We ran DFT-PBEsol on SnMg₆S₄Te₃ (No. 71) (+0.5% biaxial strain in the (001) plane) and found that its unit-cell edge length a is 3.907 angstrom, its b is 5.772 angstrom, its unit-cell parameter c is 27.59 angstrom, its mass density is 4.140 g/cm³, its average distance from each atom to its closest neighbor is 2.665 angstrom and its shortest bond length from Mg to its first coordination sphere is 2.557 angstrom.
We ran DFT-PBEsol on NiIr₃Si₄ (No. 6) and found that its formation enthalpy is -0.71 eV per atom.
When TiO₂ (No. 227) (+2.25% biaxial strain in the (001) plane) is calculated with DFT-PBE, the strain energy per atom is 4.691 meV atom⁻¹ and the direction-averaged in-plane stress σ_ip (positive for tension) is 1.364 GPa.
When SnHfZn₄O₈ (No. 10) is calculated with SevenNet-l3i5 (machine-learned potential), the formation enthalpy is -1.88 eV per atom.
When Li3Bi (P63/mmc) is calculated with DFT-PBE (remark: without LO-TO splitting), the highest phonon wavenumber at q = 0 (without LO–TO splitting) is 396 cm^-1.
We ran PET-OMat-S (machine-learned potential) on MoNiSi (No. 189) (at 3 GPa) and found that its volume per atom is 13.0 Å^3/atom.
We ran DFT-PBEsol on an atomically thin sheet of Mn₂S₂Se and found that its work function φ is 5.51 eV.
We ran DFT-r2SCAN on SnTiSr₂O₆ (No. 225) and found that its calculated direct band gap is 3.583 eV.
We ran r2SCAN+D3(BJ) on TiZr₂SSe₅ (No. 8) and found that its unit-cell edge length a is 13.76 angstrom, its b is 3.691 angstrom, its unit-cell parameter c is 8.792 angstrom, its mass density is 5.080 g/cm³, its average distance from each atom to its closest neighbor is 2.577 angstrom and its lattice angle β of the conventional cell is 105.8 degrees.
We ran DFT-PBEsol on AlBNP (No. 156) and found that its calculated direct band gap is 1.253 eV.
We ran DFT-PBEsol on BiNbLi₂O₆ (No. 146) (+2% biaxial strain in the (0001) plane, other dimensions held) and found that its strain energy per atom is 4.350 meV atom⁻¹ and its direction-averaged in-plane stress σ_ip (positive for tension) is 3.191 GPa.
In the lab, unstrained Cs2AgBiCl6 (Fm-3m) shows a volume of 31.43 Å³/atom (293 K, diffraction). We ran DFT-r2SCAN on Cs2AgBiCl6 double perovskite (Fm-3m) (-1.2% biaxial strain in the (111) plane) and found that its volume per atom is 31.2 Å^3/atom.
We ran DFT-PBEsol on ordered NiGe₀.₅Si₀.₅ (No. 25) (+3% uniaxial strain along [100], other dimensions held) and found that its electronic density of states near the Fermi level (within about 0.4 eV) is 0.302 states/eV per atom, its strain energy per atom is 5.826 meV atom⁻¹ and its σ (uniaxial, tension positive) is 5.008 GPa.
When an atomically thin sheet of GeBi₂Te₄ is calculated with PW91, the electron band mass is 0.11 m0.
We ran r2SCAN+rVV10 on PbSiGe₂ (No. 160) and found that its electronic density of states near the Fermi level (within about 0.2 eV) is 0.129 states/eV per atom.
Experiment gives unstrained SiO2 (P63/mmc) a volume of 15.23 Å³/atom (diffraction). We ran PET-OMAD-S (machine-learned potential) on β-tridymite SiO₂ (No. 194) (+1.6% uniaxial strain along [0001]) and found that its volume per atom is 17.3 Å^3/atom.
Experiment gives SnO2 (rutile, P42/mnm) a formation enthalpy of -138.8 kcal/mol. We ran PBE+D3(BJ) on SnO₂ (No. 15) and found that its formation enthalpy is -1.22 eV per atom.
When Cu₆SbAsS₈ (No. 6) (+1.2% biaxial strain in the (100) plane) is calculated with DFT-PBE, the volume per atom is 19.7 Å^3/atom.
When ordered WSe₀.₂₅S₁.₇₅ (No. 8) (-3.6% biaxial strain in the (100) plane) is calculated with GFN1-xTB (tight binding) (remark: doubtful), the electron band mass is 0.57 m0.
When SnHfO₄ (No. 65) (+0.5% biaxial strain in the (001) plane) is calculated with DFT-PBEsol, the calculated band gap is 2.27 eV.
We ran DFT-PBE on ordered Si₀.₅Ge₀.₅ (No. 51) (-1.6% uniaxial strain along [001]) and found that its strain energy per atom is 1.824 meV atom⁻¹ and its σ (uniaxial, tension positive) is -1.624 GPa.
We ran DFT-PBE on RuTiSr₂O₆ (No. 123) (+3% biaxial strain in the (001) plane) and found that its unit-cell edge length a is 5.783 angstrom, its unit-cell parameter c is 3.829 angstrom, its mass density is 5.449 g/cm³, its average distance from each atom to its closest neighbor is 2.136 angstrom, its shortest bond length from Ru to its first coordination sphere is 1.915 angstrom and its distance from Ru to its farthest first-shell neighbor is 2.063 angstrom.
We ran DFT-r2SCAN on Ta₂SrPbO₆ (No. 123) (+1.5% biaxial strain in the (110) plane) and found that its unit-cell edge length a is 4.034 angstrom, its unit-cell parameter c is 8.230 angstrom, its mass density is 9.337 g/cm³, its average distance from each atom to its closest neighbor is 2.184 angstrom, its shortest bond length from O to its first coordination sphere is 2.018 angstrom and its distance from O to its farthest first-shell neighbor is 2.083 angstrom.
When AlSb (F-43m) (-2% uniaxial strain along [111]) is calculated with DFT (LDA), the strain energy per atom is 3.370 meV atom⁻¹ and the σ (uniaxial, tension positive) is -1.907 GPa.